HSEsol run on Sr3Al2SnO9 in P-3m1, neutral Al vacancy, 45-atom cell finished: density of states within about 0.4 eV of the Fermi level = 0.475 states/eV per atom
r2SCAN+SOC run on V3 W1 in #225 finished: density of states within about 0.4 eV of the Fermi level = 1.324 states/eV per atom
PBEsol run on Al2 Co1 Cu1 in #225 finished: density of states within about 0.4 eV of the Fermi level = 0.522 states/eV per atom
mBEEF run on V4CrFe3 in P4/mmm (remark: doubtful) finished: density of states within about 0.4 eV of the Fermi level = 0.811 states/eV per atom, spin polarisation near the Fermi level = 15.87 %, largest spin moment on one atom = 1.802 μB
LDA run on La3 Sb5 Zr1 in #193 finished: density of states within about 0.4 eV of the Fermi level = 0.347 states/eV per atom
SCAN+rVV10 run on Ca1 Ga2 Pd1 Pt1 in #119 finished: density of states within about 0.4 eV of the Fermi level = 0.432 states/eV per atom
PBEsol run on Co1 Ge3 La1 in #107, Sn at the Ge position (5-fold site), 1 of 15 replaced finished: density of states within about 0.4 eV of the Fermi level = 0.396 states/eV per atom
PBEsol run on Ir2 Nb3 Ru7 in #115, neutral Ru vacancy (site 4 of 4), periodic cell with 48 atoms finished: density of states within about 0.4 eV of the Fermi level = 0.966 states/eV per atom
r2SCAN+rVV10 run on Mg1 Mn2 Pd5 in #12, Cd at the Pd position (next to 2 Mg, 4 Mn and 6 Pd), 1 of 20 replaced finished: density of states within about 0.4 eV of the Fermi level = 0.353 states/eV per atom, spin polarisation near the Fermi level = 1.15 %, net spin moment of the cell = 0.177 μB, largest spin moment on one atom = 4.207 μB
r2SCAN+rVV10 run on Cu9 In2 Ti1 in #12, neutral Ti on the In site, periodic cell with 36 atoms finished: density of states within about 0.4 eV of the Fermi level = 0.550 states/eV per atom
rev-vdW-DF2 run on A15 V₃Pt, Pb at the Pt position, 1 of 8 replaced finished: density of states within about 0.4 eV of the Fermi level = 1.187 states/eV per atom
HSEsol run on Ca2RhPt3Si4 in C222, Sc substituting for Ca, 1 in 6 finished: density of states within about 0.4 eV of the Fermi level = 0.271 states/eV per atom
HISS run on Au1 Mn2 Zr3 in #123, neutral Mn on the Zr site (13-fold site), periodic cell with 24 atoms finished: density of states within about 0.4 eV of the Fermi level = 0.570 states/eV per atom, spin polarisation near the Fermi level = -14.44 %, net spin moment of the cell = 26.54 μB, largest spin moment on one atom = 4.377 μB
LDA run on Zr2PtNi2 in P4/mbm, Au substituting for Pt, 1 in 6 finished: density of states within about 0.4 eV of the Fermi level = 0.685 states/eV per atom
optB88-vdW run on Ag1 S4 Zr2 in #141, neutral Zr vacancy, periodic cell with 28 atoms finished: density of states within about 0.4 eV of the Fermi level = 0.064 states/eV per atom
HSE06 run on Ti8Al2C3N3 in P-3m1, Ga substituting for Al, 12.5% Ga finished: density of states within about 0.4 eV of the Fermi level = 0.249 states/eV per atom
PBEsol run on Co8 Nb1 Zr3 in #8, neutral Zr on the Co site (site 4 of 4), periodic cell with 36 atoms finished: density of states within about 0.4 eV of the Fermi level = 1.235 states/eV per atom
PBEsol run on Fe1 Ni1 Pt1 in #99, neutral Pt on the Fe site (14-fold site), periodic cell with 24 atoms finished: density of states within about 0.4 eV of the Fermi level = 1.275 states/eV per atom, spin polarisation near the Fermi level = -32.85 %, net spin moment of the cell = 26.72 μB, largest spin moment on one atom = 2.771 μB
LDA run on N3 Ti4 Zn1 in #194, Al at the Zn position, 25% Al-doped finished: density of states within about 0.4 eV of the Fermi level = 0.441 states/eV per atom
vdW-DF-cx run on CoPd in P3m1 finished: density of states within about 0.4 eV of the Fermi level = 1.077 states/eV per atom, spin polarisation near the Fermi level = -47.78 %, largest spin moment on one atom = 1.796 μB [experimental value: Co0.5Pd0.5 (alloy, Fm-3m): ordered moment 1.97 μB (for Co, magnetic diffuse neutron scattering)]
r2SCAN run on Al8 Ca3 Y1 in #156, Si at the Al position (site 3 of 4), 1 of 24 replaced finished: density of states within about 0.4 eV of the Fermi level = 0.482 states/eV per atom
HSEsol run on Sc6Rh5Ge in Immm, neutral Rh vacancy (site 1 of 3), 24-atom cell finished: density of states within about 0.4 eV of the Fermi level = 0.378 states/eV per atom
r2SCAN run on LaAg6Al6 in C2/m finished: density of states within about 0.4 eV of the Fermi level = 0.299 states/eV per atom
optB88-vdW run on Ge2 Ni1 Y1 Zn1 in #119, La at the Y position, 1 of 5 replaced finished: density of states within about 0.4 eV of the Fermi level = 0.269 states/eV per atom